Simulation summary

| Compound | Symmetry | System | experiment | Method | Remark | Heat of formation [eV per atom] |
|---|---|---|---|---|---|---|
| gamma-gallium monoselenide | #160 | - | GaSe (phase not stated): formation enthalpy = -161.2 kJ/mol | SevenNet-0+D3(BJ) (machine-learned potential) | - | -0.58 |
| monoclinic zirconium oxide | - | - | formation enthalpy = -1097.5 kJ/mol (α, 298 K) | DFT (PBEsol) | doubtful: it includes the strain energy of another functional's geometry | -3.55 |
| MnP-type nickel monosilicide | - | - | formation enthalpy = -86.3 kJ/mol, or -0.447 eV/atom | DFT (PBE) | - | -0.50 |
| Sc2Ge2S5 | P-3m1 | sheet, 1 layer | - | vdW-DF-cx | - | -1.34 |